{"compound": "InAlBSb3", "space_group": "Pmn21", "method": "DFT-PBEsol", "atomic volume [A^3/atom]": 26}
{"compound": "Sr₂H₄SeS₃", "space_group": "Cm, monoclinic", "system": "-2% uniaxial strain along [001]", "method": "PET-OMat-S+D3(BJ) (machine-learned potential)", "atomic volume [A^3/atom]": 22}
{"compound": "SrCaSc4O8", "space_group": "F-43m", "method": "MACE-MPA-0+D3(BJ) (machine-learned potential)", "atomic volume [A^3/atom]": 14}
{"compound": "Sc₃Se₂S", "space_group": "Immm, orthorhombic", "system": "+1% uniaxial strain along [001]", "method": "MS0", "atomic volume [A^3/atom]": 20}
{"compound": "Sr₂N₂Cl", "space_group": "C2/c, monoclinic", "system": "-2% biaxial strain in the (001) plane", "method": "DFT-HSE06", "atomic volume [A^3/atom]": 19}
{"compound": "InGa₃N₄", "space_group": "P4̄m2, tetragonal", "system": "+2.25% uniaxial strain along [100]", "method": "DFT (LDA)", "atomic volume [A^3/atom]": 12}
{"compound": "Hf₃LiAl₂", "space_group": "P4/mmm, tetragonal", "method": "DFT (LDA)", "atomic volume [A^3/atom]": 18}
{"compound": "NiCuAl", "space_group": "Cmcm, orthorhombic", "system": "+1.2% biaxial strain in the (010) plane", "method": "DFT-HSE06", "atomic volume [A^3/atom]": 12}
{"compound": "NaBiOTe", "space_group": "P4/nmm, tetragonal", "method": "DFT-HSE06", "atomic volume [A^3/atom]": 22}
{"compound": "Ga₃P₂As", "space_group": "P3m1, trigonal", "system": "-2.25% biaxial strain in the (0001) plane", "method": "WC", "atomic volume [A^3/atom]": 21}
{"compound": "CaClAt", "space_group": "P4/nmm, tetragonal", "method": "rVV10", "atomic volume [A^3/atom]": 30}
{"compound": "Sn₃Si₇", "space_group": "I4̄m2, tetragonal", "system": "-0.5% biaxial strain in the (001) plane", "method": "DFT-HSE06", "atomic volume [A^3/atom]": 24}
{"compound": "Ti3MoCu2", "space_group": "P4/mmm", "method": "DFT-r2SCAN", "atomic volume [A^3/atom]": 15}
{"compound": "La2NiZn", "space_group": "Amm2", "system": "at 4.5 GPa", "method": "PET-OMat-S (machine-learned potential)", "atomic volume [A^3/atom]": 23}
{"compound": "BaZrAu2Ga2", "space_group": "Amm2", "method": "DFT-r2SCAN", "atomic volume [A^3/atom]": 23}
{"compound": "VMoPt4", "space_group": "Pmmm", "method": "DFT-PBEsol", "atomic volume [A^3/atom]": 15}
{"compound": "TiSe₂", "space_group": "R3m, rhombohedral", "method": "GFN1-xTB (tight binding)", "remark": "doubtful: it relaxed to a cell whose proportions differ from the given one's by over 8%", "atomic volume [A^3/atom]": 19, "experiment": "TiSe2 (P-3m1): volume = 21.60 Å³/atom (diffraction)"}
{"compound": "LaCuS₂", "space_group": "P3m1, trigonal", "method": "r²SCAN+D3(BJ)", "atomic volume [A^3/atom]": 22, "experiment": "LaCuS2 (P21/c): volume = 20.70 Å³/atom (diffraction)"}
{"compound": "Au", "space_group": "Fm-3m", "method": "EAM (force field)", "atomic volume [A^3/atom]": 17, "experiment": "volume = 16.88 Å³/atom (293 K, diffraction)"}
{"compound": "Ta2W7", "space_group": "P-3m1", "method": "DFT-PBEsol", "atomic volume [A^3/atom]": 16}
{"compound": "Pb6S5Te", "space_group": "C2/m", "method": "SevenNet-0 (machine-learned potential)", "atomic volume [A^3/atom]": 29}
{"compound": "Sc₂ZnO₄", "space_group": "R3m, rhombohedral", "method": "PET-OMat-S (machine-learned potential)", "atomic volume [A^3/atom]": 13}
{"compound": "SiO2", "space_group": "C2", "system": "-1.6% biaxial strain in the (010) plane", "method": "Tersoff (force field)", "atomic volume [A^3/atom]": 16, "experiment": "unstrained SiO2 (P3221): volume = 12.54 Å³/atom (diffraction)"}
{"compound": "C15 NbCo₂", "space_group": "Fd3̄m, cubic", "method": "DFT-HSE06", "atomic volume [A^3/atom]": 12, "experiment": "volume = 12.95 Å³/atom (diffraction)"}